First-principles data

Au substituting for Ag (Au_Ag) in intermetallic CaMgAgGa in #216 (1 in 8) was studied in optPBE-vdW, where its density of states within about 0.4 eV of the Fermi level equals 0.447 states/eV per atom. Within PBEsol, AgInS₂ (silver indium sulfide) in #33 is found to have a volume of 24 Å³/atom. Experiment gives it a volume of 24.22 Å³/atom (diffraction).